PBEsol run on B20 CoSi in P213, -1% uniaxial deformation along [111] finished: energy relative to the unstrained structure = 1.130 meV atom⁻¹, uniaxial tensile stress (negative in compression) = -3.431 GPa
PET-MAD-S 1.6 (machine-learned potential) run on rhombohedral Al4BAs4Sb in R3m finished: G_VRH = 39.60 GPa, Young's modulus E in the Hill approximation = 99.90 GPa, elastic stiffness coefficient c11 = 118.7 GPa, elastic stiffness coefficient c12 = 42.18 GPa, elastic stiffness coefficient c13 = 37.66 GPa, elastic stiffness coefficient c33 = 159.7 GPa
r2SCAN run on trigonal BaSn2Te3 in P-3m1, +2.4% uniaxial deformation along [0001] finished: energy relative to the unstrained structure = 2.579 meV atom⁻¹, uniaxial tensile stress (negative in compression) = 1.002 GPa
HSE06+D3 run on monoclinic C6H5NO3 in P21/m, at 1 GPa finished: calculated lowest direct bandgap = 3.975 eV, hole effective mass (harmonic mean over directions) = 2.036 m₀
r2SCAN run on spinel Ni2GeO4, at 5 GPa finished: magnetization M = 0.57 μB per atom
r2SCAN run on MnRh2Ga in Fm-3m finished: magnetization M = 1.09 μB per atom
HSE06 run on ZrTiC2 in P-3m1 finished: bulk modulus B = 251 GPa
r²SCAN+D3(BJ) run on C10H18Br2N4S2Sn in P-1 finished: volume per atom = 11.2 Å³/atom; vs experimental value: volume 11.75 Å³/atom (293 K, diffraction)
PBEsol run on orthorhombic Zr3Ni4Si3Ge in Imm2, (001) in-plane biaxial strain of -3% finished: density of states within about 0.4 eV of the Fermi energy = 0.398 states/eV per atom, energy relative to the unstrained structure = 31.35 meV atom⁻¹, average in-plane stress (σ_xx + σ_yy)/2 (tensile > 0) = -12.20 GPa
r²SCAN+rVV10 run on trigonal WMo2S2Se2Te2 in P3m1, ordered P3m1 structure with 4% unlike-atom pairs (remark: doubtful: a label or description may not fit the structure that was computed) finished: energy measured from that of the P3m1 ordering with an unlike-pair fraction of 0% = -1.290 meV atom⁻¹
MS-B86bl run on rutile VO2 finished: calculated band gap = 0.00 eV; vs experimental value: VO2 (monoclinic): band gap 0.7 eV (semiconducting phase below 67 C)
r2SCAN run on hexagonal Li4SrCS in P-6m2 finished: hole effective mass (harmonic mean over directions) = 0.733 m₀
LDA run on cubic TiOsFeAl in F-43m, (001) in-plane biaxial strain of +1.2% finished: element-resolved orbital moment for the most magnetic element = 0.058 μ_B, energy relative to the unstrained structure = 3.980 meV atom⁻¹, average in-plane stress (σ_xx + σ_yy)/2 (tensile > 0) = 4.200 GPa
PBEsol run on rhombohedral In7P2As4Sb in R3m, at 6 GPa finished: volume per atom = 25.9 Å³/atom
PET-MAD-S 1.6 (machine-learned potential) run on cubic Ba3SrPo4 in Pm-3m finished: bulk modulus B = 31 GPa
MACE-MPA-0 (machine-learned potential) run on TiCrMo2C2N2 in P-3m1 finished: ΔH_f = -0.37 eV/atom
PBEsol run on orthorhombic GeSe2 in Fdd2, (100) in-plane biaxial strain of -2.4% finished: volume per atom = 27.8 Å³/atom
r2SCAN run on SiSn in I-4 (remark: doubtful) finished: effective mass of electrons = 0.26 m₀
HISS run on tetragonal Al5WCo4 in P4/mmm finished: density of states within about 0.2 eV of the Fermi energy = 0.261 states/eV per atom
HSE06+D3 run on wurtzite MgTe in P63mc finished: calculated lowest direct bandgap = 3.384 eV, ΔE (vs. P-3m1 phase) = -71.80 meV atom⁻¹; vs experimental value: band gap 3.49 eV (β, wurtzite, direct)
PBEsol run on monoclinic Pb2Zr3O8 in C2/m finished: ΔH_f = -2.73 eV/atom
r2SCAN run on monoclinic ScMnCl5 in C2/c, magnetic ordering: 90° spiral finished: calculated band gap = 3.10 eV
vdW-DF-cx run on tetragonal RhPdAs in P4/nmm, +1.6% uniaxial deformation along [100] finished: density of states within about 0.2 eV of the Fermi energy = 0.149 states/eV per atom
HSE06+D3 run on rhombohedral InGaSSe in R3m, (0001) in-plane biaxial strain of -0.8% finished: strain along the (0001) plane normal = 0.429 %
MACE-MPA-0 (machine-learned potential) run on orthorhombic Na2InGaSe4 in Amm2 (remark: without LO-TO splitting) finished: highest Γ-point phonon frequency = 224 cm-1
PBEsol run on nantokite (CuCl) finished: volume per atom = 18.7 Å³/atom; vs experimental value: volume 19.90 Å³/atom (diffraction)
rVV10 run on triclinic C18H12Br4 in P-1, at 8 GPa finished: volume per atom = 9.5 Å³/atom
r²SCAN+D3(BJ) run on tetragonal CSe2 in P42/mnm (remark: doubtful) finished: effective mass of electrons = 1.13 m₀
MS-B86bl run on orthorhombic Fe2PtPd3Ir2 in Pmmm finished: density of states within about 0.2 eV of the Fermi energy = 0.901 states/eV per atom, spin polarization near E_F = 5.80 %, maximum local spin moment = 3.353 μ_B
LDA run on tetragonal Ba3SrMg4 in P4/mmm, +3% uniaxial deformation along [001] finished: density of states within about 0.2 eV of the Fermi energy = 0.770 states/eV per atom, uniaxial tensile stress (negative in compression) = 0.459 GPa
HSE06 run on rhombohedral K2NaYCl6 in R-3, (0001) in-plane biaxial strain of +3% finished: calculated lowest direct bandgap = 6.490 eV, median optical transition energy = 11.06 eV, energy relative to the unstrained structure = 5.184 meV atom⁻¹, average in-plane stress (σ_xx + σ_yy)/2 (tensile > 0) = 0.992 GPa
SCAN+rVV10 run on rhombohedral Be2Mg3Se2Te3 in R3m, biaxially strained by +2% in the (0001) plane, cell otherwise fixed finished: hole effective mass (harmonic mean over directions) = 0.495 m₀, energy relative to the unstrained structure = 6.651 meV atom⁻¹, average in-plane stress (σ_xx + σ_yy)/2 (tensile > 0) = 1.993 GPa